First-principles data

When trigonal C1 Ge4 Si7 (P3m1) (+1.5% biaxial strain in (0001), no Poisson relaxation) is calculated with DFT-LDA, the elastic strain energy is 5.813 meV per atom and the average in-plane stress (σxx + σyy)/2 (tensile > 0) is 3.209 GPa.
When trigonal tungsten molybdenum oxide (WMoO6) (P3m1) (P3m1 ordering, 33% unlike pairs) is calculated with HSE, the total-energy difference E − E(ordered R3m) is -0.688 meV per atom.
We ran r2SCAN+rVV10 on hexagonal indium aluminum carbide (InAl2C) (P6_3/mmc) and found that its volume is 14.6 A^3/atom.
We ran r²SCAN on Fe2NiSn (P4/mmm) and found that its volumetric mass density is 8.809 g/cm³, its average nearest-neighbor distance is 2.589 Å, its unit cell dimension a is 3.662 Å, its c is 4.064 Å and its mean bond length between the Fe site and its 12 nearest neighbours is 2.687 Å.
When trigonal Hf3 Se7 Te3 Ti2 (P3m1) is calculated with HSE06+D3(BJ), the calculated band gap Eg is 0.00 eV.
When tetragonal Bi1 C4 Gd4 Sb1 (P4/mmm) is calculated with GGA-PBEsol, the volumetric mass density is 8.445 g/cm³, the average nearest-neighbor distance is 2.569 Å, the unit cell dimension a is 3.578 Å, the c is 15.47 Å and the mean bond length between the C site and its 4 nearest neighbours is 2.351 Å.
We ran HSE on tetragonal beryllium cadmium tin oxide (BeCdSnO4) (I-4) and found that its calculated min. direct gap is 3.272 eV, its arithmetic mean of the Voigt and Reuss shear moduli is 40.09 GPa, its VRH Young's modulus is 105.5 GPa, its C11 is 175.2 GPa, its C12 is 93.65 GPa and its C13 is 70.75 GPa.
We ran GGA-PBEsol on tetragonal Ca2 S2 Se2 Ti1 (I4/mmm) and found that its average DOS within approximately ±0.2 eV of the Fermi level is 0.219 states/eV per atom.
When Fe6Co2PdNi (P4mm) is calculated with rVV10, the net magnetic moment μ is 2.02 μB per atom.
When FeGe2 (P4/mmm) (spins ferromagnetic) is calculated with r²SCAN, the average DOS within approximately ±0.4 eV of the Fermi level is 0.398 states/eV per atom, the spin polarization near EF is -24.15 % and the largest local spin magnetic moment μ_spin is 1.977 μ_B. When FeGe2 (I4/mcm) is measured, the ordered moment is 1 μB (for Fe, 4.2 K, approximate).
When hexagonal intermetallic Mg6ZnGa2 (P-62m) is calculated with MS1, the volume is 19.8 A^3/atom.
When orthorhombic intermetallic NiPt (Pmma) is calculated with r²SCAN, the longest Pt bond length in the first coordination shell is 2.767 Å.
When tetragonal calcium scandium oxide (Ca3Sc2O7) (I4/mmm) (in the unit cell of Ba3Sc2O7) is calculated with SCAN+rVV10 (remark: doubtful: the average over energy may be far from the value at the Fermi level itself, and can even change the other way), the average DOS within approximately ±0.4 eV of the Fermi level is 0.943 states/eV per atom.
We ran r2SCANh on trigonal lead beryllium zinc telluride (PbBeZn2Te4) (P3m1) and found that its calculated band gap Eg is 1.05 eV.
When Ni2CuSn (P4/mmm) is calculated with HSE, the volume is 13.0 A^3/atom. In experiments on Ni2CuSn (Fm-3m), the volume is 13.05 Å³/atom (diffraction).
We ran DFT-LDA on InB5N4P2 (P-6m2) and found that its average DOS within approximately ±0.4 eV of the Fermi level is 0.146 states/eV per atom.
We ran r2SCAN+D3(BJ)-ATM on monoclinic C7H4Cl2Se (P2_1/m) and found that its E_form is 0.06 eV/atom.
When tetragonal Br2 Cl4 Rb2 Te1 (I4/mmm) is calculated with HSE, the effective mass of electrons is 0.56 m₀.
We ran r2SCAN+D3(BJ) on rhombohedral C1 Cl1 N1 (R3m) and found that its volume is 19.5 A^3/atom. As measured, C1 Cl1 N1 (Pmmn) has a volume of 21.63 Å³/atom (diffraction).
We ran SCAN+rVV10 on trigonal S7 Ta1 Te1 W3 (P3m1) and found that its average DOS within approximately ±0.4 eV of the Fermi level is 0.218 states/eV per atom.
We ran GGA-PBEsol on monoclinic Cu2 Sb1 Te4 Y1 (P2/m) and found that its median optical transition energy E_med is 2.662 eV.
When GaSH (P1) is calculated with evGW@r2SCAN, the calculated min. direct gap is 4.617 eV.
When rhombohedral vanadium titanium zirconium nitride (V2TiZr2N5) (R3m) is calculated with r²SCAN, the volumetric mass density is 6.545 g/cm³, the average nearest-neighbor distance is 2.144 Å, the unit cell dimension a is 3.092 Å, the c is 36.98 Å and the mean bond length between the V site and its 6 nearest neighbours is 2.123 Å.
When monoclinic cesium cadmium zinc silicide (Cs4CdZnSi2) (C2/m) is calculated with MACE-MPA-0 (machine-learned potential), the E_form is 0.04 eV/atom.
We ran GGA-PBEsol on Cs2US4 (I4/mmm) and found that its volume is 32.5 A^3/atom.
We ran r²SCAN on tetragonal intermetallic TiNi2Al5 (I4/mmm) and found that its E_form is -0.59 eV/atom.
We ran MACE-MPA-0 (machine-learned potential) on MnSbS2Br (C2/m) (-2% biaxial strain in the (001) plane) and found that its volume is 23.7 A^3/atom. In experiments on unstrained MnSbS2Br (C2/m), the volume is 23.38 Å³/atom (diffraction).
When ScAg2InS4 (P2/m) is calculated with r²SCAN, the volumetric mass density is 4.509 g/cm³, the average nearest-neighbor distance is 2.412 Å, the unit cell dimension a is 6.695 Å, the lattice constant b is 3.775 Å, the c is 7.413 Å and the conventional unit cell angle β is 98.07 deg.
We ran DFT-LDA on cubic Cl6 Pb1 Si1 (Fm-3m) and found that its volume is 31.3 A^3/atom.
When tetragonal S1 Se3 Sn5 Te1 (I4mm) (uniaxial strain ∥ [001]: -1%) is calculated with HSE03 (remark: doubtful: the gap is so narrow that the bands may be crossed or inverted), the calculated min. direct gap is 0.158 eV.
When Co2CuSn (Fm-3m) is calculated with DFT-LDA, the volume is 12.2 A^3/atom.
We ran GGA-PBEsol on tetragonal uranium antimonide (USb2) (P4/nmm) (+1.5% axial strain along [100] at fixed cross-section) and found that its average DOS within approximately ±0.4 eV of the Fermi level is 2.175 states/eV per atom, its largest local spin magnetic moment μ_spin is 1.849 μ_B, its elastic strain energy is 2.350 meV per atom and its uniaxial normal stress (compression negative) is 1.814 GPa. When unstrained USb2 (P4/nmm) is measured, the ordered moment is 1.9 μB (single crystal, for U, elastic neutron scattering).